Calculations on OsGe<sub>2</sub> (osmium digermanide) in C2/m with vdW-DF-cx yield a unit-cell edge length a of 9.015 angstrom, a length of lattice vector b of 3.098 angstrom, a c lattice constant of 7.679 angstrom and a unit cell parameter beta of 119.18 °.
Calculations on B19 TiPt with PBEsol yield a unit-cell edge length a of 4.572 angstrom. As measured, it has a = 4.59 Å (powder, X-ray diffraction, on the paper's own axes).
Calculations on Pd<sub>2</sub>HfIn in Fm-3m with vdW-DF2 yield a unit-cell edge length a of 6.769 angstrom. In experiments on it, a = 6.534 Å (polycrystal, powder X-ray diffraction).
With HSE06, we obtain for Y<sub>5</sub>Pb<sub>3</sub> in P6<sub>3</sub>/mcm a unit-cell edge length a of 9.018 angstrom and a c lattice constant of 6.652 angstrom.
With r²SCAN, we obtain for LuAu<sub>2</sub> in I4/mmm a unit-cell edge length a of 3.652 angstrom and a c lattice constant of 8.906 angstrom. Experiment gives LuAu2 (I4/mmm) a = 3.623, c = 8.875 Å (MoSi2 type).
Calculations on vanadium aluminum carbide MAX phase in P6<sub>3</sub>/mmc with r2SCAN+D3 yield a unit-cell edge length a of 2.869 angstrom and a c lattice constant of 13.048 angstrom. Measurements on V2AlC (P63/mmc) find a = 2.913, c = 13.14 Å (H phase (Cr2AlC type)).
Calculations on YPtSb in F-43m with r²SCAN yield a unit-cell edge length a of 6.584 angstrom. Experiment gives it a = 6.532 Å (powder).
With vdW-DF2, we obtain for ErAu2 in I4/mmm a unit-cell edge length a of 3.853 angstrom and a c lattice constant of 9.277 angstrom. Experiment gives it a = 3.665, c = 8.932 Å (CaC2 type).
With PBE, we obtain for KSb<sub>5</sub>S<sub>8</sub> in Pc a unit-cell edge length a of 8.761 angstrom, a length of lattice vector b of 19.709 angstrom, a c lattice constant of 12.634 angstrom and a unit cell parameter beta of 133.93 °.
Calculations on antifluorite magnesium plumbide with r2SCAN-L yield a unit-cell edge length a of 6.828 angstrom. When Mg2Pb (Fm-3m) is measured, a = 6.81 Å (anti-fluorite, 298 K).
With HSEsol, we obtain for SrHI<sub>3</sub>O<sub>9</sub> in P2<sub>1</sub>/c a unit-cell edge length a of 6.948 angstrom, a length of lattice vector b of 15.925 angstrom, a c lattice constant of 7.299 angstrom and a unit cell parameter beta of 93.08 °.
With vdW-DF-cx, we obtain for spinel CdFe2O4 in Fd-3m a unit-cell edge length a of 8.677 angstrom. As measured, CdFe2O4 (Fd-3m) has a = 8.68 Å (spinel structure).
With r2SCANh, we obtain for Laves phase CsBi<sub>2</sub> in Fd-3m a unit-cell edge length a of 9.774 angstrom. As measured, it has a = 9.76 Å (C15 Cu2Mg type).
With vdW-DF3-opt2, we obtain for NiAs-type PtSn in P6<sub>3</sub>/mmc a unit-cell edge length a of 4.152 angstrom and a c lattice constant of 5.485 angstrom. When PtSn (P63/mmc) is measured, a = 4.104, c = 5.436 Å (NiAs type, 298 K).
Calculations on InPS<sub>4</sub> in I-4 with r2SCAN0 yield a unit-cell edge length a of 5.728 angstrom and a c lattice constant of 9.042 angstrom. Measurements on it find a = 5.6, c = 9.02 Å (structure determination).
With B3LYP, we obtain for tetragonal BTO a unit-cell edge length a of 3.960 angstrom and a c lattice constant of 4.343 angstrom. Measurements on it find a = 3.98, c = 4.01 Å (tetragonal perovskite, 298 K).
Calculations on Eu<sub>3</sub>S<sub>4</sub> (europium(II,III) sulfide) in I-43d with r2SCAN+rVV10 yield a unit-cell edge length a of 8.529 angstrom. Experimentally, Eu3S4 (I-43d) has a = 8.533 Å (Th3P4 type).
With SCAN, we obtain for LiYF<sub>4</sub> (yttrium lithium fluoride) in I4<sub>1</sub>/a a unit-cell edge length a of 5.149 angstrom and a c lattice constant of 10.706 angstrom. Experiment gives it a = 5.175, c = 10.74 Å (scheelite type).
Calculations on KCu3S2 in C2/m with PBEsol yield a unit-cell edge length a of 14.357 angstrom, a length of lattice vector b of 3.825 angstrom, a c lattice constant of 8.154 angstrom and a unit cell parameter beta of 113.08 °. Experimentally, KCu3S2 (C2/m) has a = 14.773, b = 3.946, c = 8.182 Å (single crystal, X-ray diffraction, on the paper's own axes).
Calculations on Heusler Cu<sub>2</sub>NiSn with PBE yield a unit-cell edge length a of 6.078 angstrom. In the lab, it shows a = 5.92 Å (Cu2AlMn type (L21)).
Calculations on AgAsSe<sub>2</sub> in R-3m with BLYP yield a unit-cell edge length a of 4.020 angstrom and a c lattice constant of 20.300 angstrom. In experiments on it, a = 3.915, c = 20.376 Å (diffraction).
With BEEF-vdW, we obtain for K<sub>2</sub>EuSiSe<sub>5</sub> in P2<sub>1</sub>/c a unit-cell edge length a of 11.910 angstrom, a length of lattice vector b of 10.059 angstrom, a c lattice constant of 9.086 angstrom and a unit cell parameter beta of 91.66 °.
With PBE, we obtain for FeB-type YPt a unit-cell edge length a of 7.078 angstrom, a length of lattice vector b of 4.524 angstrom and a c lattice constant of 5.586 angstrom.
With OFR2, we obtain for MgCu<sub>2</sub> Laves phase a unit-cell edge length a of 6.918 angstrom. As measured, it has a = 7.05 Å (cubic Laves, MgCu2 type).
Calculations on CaSnSiO<sub>5</sub> in C2/c with RPBE yield a unit-cell edge length a of 6.907 angstrom, a length of lattice vector b of 9.039 angstrom, a c lattice constant of 7.350 angstrom and a unit cell parameter beta of 113.95 °. In the lab, it shows a = 6.668 Å (X-ray diffraction, on the paper's own axes).
With PBE+D3, we obtain for ZrGeTe<sub>4</sub> in Cmc2<sub>1</sub> a unit-cell edge length a of 3.965 angstrom, a length of lattice vector b of 15.691 angstrom and a c lattice constant of 10.928 angstrom. Measurements on it find a = 3.986, b = 15.95, c = 11.021 Å (orthorhombic layered, single crystal XRD, on the paper's own axes).
Calculations on Cs<sub>2</sub>AgF<sub>4</sub> in Cmce with HSE06 yield a unit-cell edge length a of 14.256 angstrom, a length of lattice vector b of 6.598 angstrom and a c lattice constant of 6.598 angstrom.
Calculations on Ba2YGaTe5 in Cmc21 with PBE yield a unit-cell edge length a of 4.500 angstrom, a length of lattice vector b of 20.562 angstrom and a c lattice constant of 14.208 angstrom. When it is measured, a = 4.441, b = 20.035, c = 14.053 Å (153 K, diffraction, on the paper's own axes).
With vdW-DF2, we obtain for anatase titania in I4<sub>1</sub>/amd a unit-cell edge length a of 3.845 angstrom and a c lattice constant of 9.837 angstrom. In experiments on it, a = 3.789, c = 9.537 Å (anatase).
With PBE, we obtain for Li<sub>2</sub>SiO<sub>3</sub> (lithium metasilicate) in Cmc2<sub>1</sub> a unit-cell edge length a of 9.447 angstrom, a length of lattice vector b of 5.432 angstrom and a c lattice constant of 4.731 angstrom. As measured, it has a = 9.394, b = 5.404, c = 4.649 Å (298 K, diffraction, on the paper's own axes).
Calculations on CaMg2Bi2 in P-3m1 with r2SCAN-L yield a unit-cell edge length a of 4.743 angstrom and a c lattice constant of 7.676 angstrom. In experiments on it, a = 4.73, c = 7.68 Å (Al2CaSi2 type, X-ray diffraction).
Calculations on C15 ytterbium dialuminide with r2SCAN+D3 yield a unit-cell edge length a of 7.775 angstrom. In experiments on YbAl2 (Fd-3m), a = 7.884 Å (powder XRD).